Simulation summary

compound & space group & case & functional & remark & result & expt. \\
\hline
CdZnSe2 & R3m & (11-20) surface, 10.3 Å film & HSE06 & - & calculated smallest direct gap 2.381 eV & bulk CdZnSe2 (alloy, F-43m): band gap = 2.1 eV (experimental value quoted from Adachi's 2009 compilation) \\
(10$\bar{1}$0)-oriented Cs$_{3}$F$_{2}$Cl surface & P$\bar{3}$m1 & 3.8 Å thick film & HSE06 & - & calculated smallest direct gap 5.451 eV & - \\
ordered LaNi$_{2}$Ge$_{0.5}$Si$_{1.5}$ & P$\bar{4}$m2 & neutral nickel monovacancy (site 1 of 3), 30 atoms per supercell & HSE06 & - & density of states within about 0.4 eV of the Fermi level 0.426 states/eV per atom & - \\
Mg3CdZn4S8 & Cm & Cu substituting for Mg (site 2 of 3), 1 in 6 & PBEsol & doubtful: the moment doesn't fit the electron count, so bands are partly filled on this k-mesh & net spin moment of the cell 0.874 μB; largest spin moment on one atom 0.310 μB & - \\
(010)-oriented VCr$_{2}$ surface & Cmcm & 12.2 Å thick film & PET-OMat-S (machine-learned potential) & - & surface energy 2.98 J/m2 & - \\
Zr$_{3}$ScIr$_{6}$In$_{4}$ & Pm & - & HSE06 & doubtful: it includes the strain energy of another functional's geometry & formation energy -0.79 eV/atom & - \\
ScPtZn & Cmcm & neutral platinum self-interstitial, 36 atoms per supercell & HISS & - & density of states within about 0.4 eV of the Fermi level 0.347 states/eV per atom & - \\
(11$\bar{2}$0)-oriented ordered Cd$_{0.5}$Hg$_{0.5}$S$_{0.25}$Se$_{0.75}$ surface & P3m1 & 10.7 Å thick film & HISS & - & ionization energy 6.39 eV & - \\
(010)-oriented CuMoO$_{4}$-III surface & P$\bar{1}$ & 4.8 Å thick film & PBEsol & not the ground state; doubtful: the gap is so narrow that the bands may be crossed or inverted & calculated band gap 0.04 eV & - \\
(010)-oriented Ca$_{2}$Pt$_{2}$Cd surface & Immm & 8.7 Å thick film & r2SCAN & - & mean distance to the nearest neighbour 2.758 Å; distance between the film's outermost nuclei 7.961 Å; shortest distance between two atoms 2.521 Å & - \\
(001)-oriented Au$_{4}$Cu$_{4}$Ge surface & I4/mmm & 7.5 Å thick film & rev-vdW-DF2 & - & work function 5.13 eV & - \\
NaNbS$_{6}$ & Cc & neutral helium at an interstitial site, 32-atom supercell, referenced to the pure elements & r2SCAN & - & formation energy 0.26 eV & - \\
Zr$_{5}$NbB$_{5}$ & C2/m & - & HSE06 & - & formation energy -0.51 eV/atom & - \\
RuFeTe4 & P2/m & Te-site S (3-fold site), 1 in 16 & r2SCAN & - & lattice constant a 5.260 Å; lattice constant b 3.936 Å; lattice constant c 6.309 Å; mean distance from the doped site to its 3 nearest neighbours 2.489 Å; change in volume per atom -1.927 % & - \\
Ta$_{8}$W & I4/mmm & - & r2SCAN & - & lattice constant a 9.881 Å; lattice constant c 3.278 Å & - \\
Ga2Al2AsSb3 & Cm & (010) surface, 8.5 Å film & rMS-RPBEl & doubtful: it includes the strain energy of another functional's geometry & surface energy 0.49 J/m2 & - \\